First-principles data

PET-MAD-S 1.6 (machine-learned potential) gives a (11-20) slab of Zn$_{2}$SeS in P3m1, trigonal (t$_{film}$ = 7.8 Å) a surface energy of 0.4 J/m².

PBEsol gives SnSi2Ge3 in Cm a bulk modulus of 68 GPa.

HSE06@PBE predicts that a 2D slab of ordered GaTe0.25Se0.25S0.5 in Cm (1 layer) has a computed band gap of 2.2 eV.

PBE0@PBE predicts that Ge$_{2}$SSe in Pmc2$_{1}$, orthorhombic has a computed band gap of 2.2 eV. As measured, Ge2SSe (alloy, Pnma) has a band gap of 1.38 eV (polarised absorption and photoreflectance).

LDA gives a (110) slab of FeNiP$_{4}$ in P2/m, monoclinic (t$_{film}$ = 10.0 Å) (remark: doubtful) a work function of 5.3 eV.

PBEsol predicts that the point defect La$_{Ba}$ in Ba$_{2}$NbTiO$_{6}$ in P4/mmm, tetragonal (doped with 12.5% lanthanum) has a density of states within about 0.4 eV of the Fermi level of 0.240 states/eV per atom.

LDA gives the point defect S$_{P}$ in a sheet of BP (sublattice concentration 1/16) a work function of 4.4 eV.

PET-OMAD-S (machine-learned potential) gives TiPdSi$_{2}$ in P2$_{1}$/m, monoclinic (remark: doubtful: it relaxed to a cell whose proportions differ from the given one's by over 8%) a shear modulus (Hill average) of 29.98 GPa and a Young's modulus (Hill average) of 84.13 GPa.

r²SCAN+rVV10 gives PbPTe$_{3}$ in R-3, rhombohedral a volume of 34 Å³ per atom.

r²SCAN gives a (100) slab of W$_{3}$Mo$_{2}$ in C2/m, monoclinic (t$_{film}$ = 19.2 Å) (remark: doubtful: it includes the strain energy of another functional's geometry) a surface energy of 3.7 J/m².

EAM (force field) predicts that the (0001) surface of Na in P63/mmc (6.2 Å film) has a surface energy of 0.1 J/m². In the lab, Na (Im-3m) shows a mean surface energy of 0.28 J/m².

PBE gives the neutral point defect V$_{Sn}$ (site 1 of 4) in Sn$_{2}$SiGe$_{3}$ in P3m1, trigonal (36-atom supercell, referenced to the pure elements) (remark: doubtful: it includes the strain energy of another functional's geometry) a formation energy of 1.5 eV.

PET-OMat-S (machine-learned potential) predicts that a (10-11) slab of RuIr in R-3m, rhombohedral (t$_{film}$ = 4.7 Å) has a surface energy of 2.7 J/m².

PBEsol gives PbSb2O6-type SrSb$_{2}$O$_{6}$ a lattice constant a of 5.300 Å and a lattice constant c of 5.370 Å. In the lab, SrSb2O6 (P-31m) shows a = 5.272, c = 5.366 Å.

PBE predicts that Al substituting for Zn (site 5 of 5) in HgZn5S3Se3 in P3m1 (20% Al) (remark: doubtful) has a net spin moment of the cell of 0.016 μB and a largest spin moment on one atom of 0.002 μB.

PBE predicts that OsRuP$_{4}$ in P2$_{1}$/c, monoclinic (remark: doubtful: it includes the strain energy of another functional's geometry) has an energy of mixing from RuP2 and OsP2 in the Pnnm structure of -1.885 meV/atom.

PBE predicts that the (100) surface of MoCrO4 in Cmmm (13.0 Å film) (remark: not the ground state) has a density of states within about 0.2 eV of the Fermi level of 0.408 states/eV per atom, a spin polarisation near the Fermi level of 59.83 % and a largest spin moment on one atom of 2.627 μB.

PBE predicts that the neutral point defect O$_{i}$ in half-Heusler TiPtSn in F-43m, cubic (periodic cell with 24 atoms) has a computed widest gap near the Fermi level of 0.210 eV and a computed gap between filled and empty levels of 0.210 eV.

PBEsol gives α-cristobalite SiO$_{2}$ in P4$_{1}$2$_{1}$2, tetragonal a computed band gap of 5.5 eV. In the lab, SiO2 (phase not stated) shows a band gap of 9.0 eV (300 K).

PBE predicts that the point defect Fe$_{Zn}$ in wurtzite ZnSe (25% Fe doping, +2% biaxial strain in the (0001) plane) has a computed gap between filled and empty levels of 0.000 eV.

PBEsol gives the neutral point defect V$_{P}$ in GaP (Ga-rich limit, 32-atom supercell) a formation energy of 2.8 eV.

MS2 gives a neutral Pt interstitial in Pt3In7 in Im-3m (40-atom cell) a density of states within about 0.4 eV of the Fermi level of 0.275 states/eV per atom.

r²SCAN gives In$_{3}$Al$_{5}$N$_{8}$ in Pm, monoclinic a lattice constant a of 5.685 Å, a lattice constant b of 3.251 Å and a lattice constant c of 10.57 Å.

PBEsol predicts that the point defect Cu$_{Mg}$ (site 1 of 3) in MgZnO$_{2}$ in P3m1, trigonal (sublattice concentration 1/9) has a computed widest gap near the Fermi level of 0.892 eV and a computed gap between filled and empty levels of 0.000 eV. Experiment gives Mg0.5Zn0.5O (alloy) a band gap of 4.5 eV (film).